Simulation summary

[PBEsol] tetragonal perovskite potassium manganese trifluoride (#140), +3% uniaxial strain along [001] (remark: not the ground state): mean atomic volume = 14.6 Å^3/atom; vs expt.: unstrained KMnF3 (Pm-3m): volume = 14.68 Å³/atom (240 K, diffraction)
[r²SCAN] ordered Mg0.125Hg0.875S0.5Se0.5 (#156), +1.2% biaxial strain in the (11-20) plane: energy difference ΔE with respect to the unstrained lattice = 1.615 meV per atom, mean in-plane normal stress in the tension-positive convention = 0.833 GPa
[TPSS] YVNO (#123) (remark: doubtful: it includes the strain energy of another functional's geometry): E_f = -1.80 eV atom⁻¹
[LDA] intermetallic FePt3 (#139): net spin moment = 0.89 μB per atom; vs expt.: FePt3 (disordered, Fm-3m): saturation moment per atom = 1 μB (disordered by plastic deformation, 24.9 at.% Fe)
[HSE06] DyAgCu4 (F-43m), on the lattice of UAgCu4 (remark: doubtful: the run may have ended in a false, metastable or unconverged electronic or spin state): density of states within about 0.2 eV of the Fermi energy = 0.678 states/eV per atom, spin polarization ratio near the Fermi energy = -24.70 %, largest single-site spin moment (m_max) = 4.527 μB
[LDA] ordered Ga0.5Al0.5Se0.875S0.125 (#156): computed bandgap = 0.95 eV
[PBEsol] lithium niobate-type zinc metagermanate, at 3 GPa: computed minimum direct band gap = 1.785 eV
[HSE06] calcium magnesium arsenide CaMg5As4 (#164), -1% biaxial strain in the (0001) plane: length of lattice vector a = 4.261 Å, unit-cell parameter c = 13.91 Å, density = 3.503 g/cm³, ⟨dNN⟩ = 2.677 Å, minimum first-shell distance around Ca = 3.054 Å, maximum distance from Ca to its first-shell neighbors = 3.054 Å
[r2SCANh] lead sulfide PbS3 (#11), at 3 GPa (remark: doubtful): computed minimum direct band gap = 0.430 eV
[PET-MAD-S 1.6 (machine-learned potential)] blue gold (AuIn2), +3% biaxial strain in the (110) plane: energy difference ΔE with respect to the unstrained lattice = 8.153 meV per atom, mean in-plane normal stress in the tension-positive convention = 1.762 GPa
[WC] hafnium aluminum oxide Hf2AlO (#194): softest optical mode frequency at q = 0 (negative if unstable) = 59.65 cm-1
[r²SCAN] ruthenium palladium germanide RuPd3Ge4 (#6), +2% biaxial strain in the (001) plane: density of states within about 0.2 eV of the Fermi energy = 0.378 states/eV per atom, energy difference ΔE with respect to the unstrained lattice = 7.902 meV per atom, mean in-plane normal stress in the tension-positive convention = 3.970 GPa
[r2SCAN+rVV10] SnBrI (#62), +1.5% biaxial strain in the (001) plane: mean atomic volume = 34.8 Å^3/atom
[HSE06+D3] HfSn2Se6 (R-3), +2% biaxial strain in the (0001) plane, other dimensions held: computed bandgap = 0.85 eV
[r²SCAN] Ta4Mo3 (I4/mmm), +2% uniaxial strain along [100]: unit-cell parameter c = 22.53 Å, density = 14.12 g/cm³, ⟨dNN⟩ = 2.781 Å, minimum first-shell distance around Mo = 2.769 Å, maximum distance from Mo to its first-shell neighbors = 2.810 Å, mean strain normal to the load axis = -0.643 %
[HSE06] tetragonal BIT, at 2.5 GPa: computed bandgap = 3.04 eV; vs expt.: Bi4Ti3O12 (phase not stated) at ambient pressure: band gap = 2.9 eV
[PET-OMat-S (machine-learned potential)] LaMn2Si2N (#65): mean atomic volume = 13.9 Å^3/atom
[r2SCANh] Cd6S5Te (#146), +0.5% uniaxial strain along [1-100]: computed minimum direct band gap = 1.924 eV
[mBEEF] intermetallic Zr2MnZn (#123): density of states within about 0.2 eV of the Fermi energy = 0.734 states/eV per atom, average vF = 3.527 10⁵ m/s
[PET-OMat-S (machine-learned potential)] intermetallic CoAu3 (#221), on the lattice of CoPt3: bulk modulus B = 242 GPa
[SCAN] RbFeO6I (#149), at 5 GPa: mean atomic volume = 14.5 Å^3/atom
[PBEsol] post-perovskite dimanganese trioxide: net spin moment = 1.50 μB per atom
[SevenNet-l3i5 (machine-learned potential)] Lu2NO (#166): bulk modulus B = 182 GPa
[SCAN+rVV10] iridium boride Ir4B (#166), on the lattice of Pt4B: density of states within about 0.2 eV of the Fermi energy = 0.883 states/eV per atom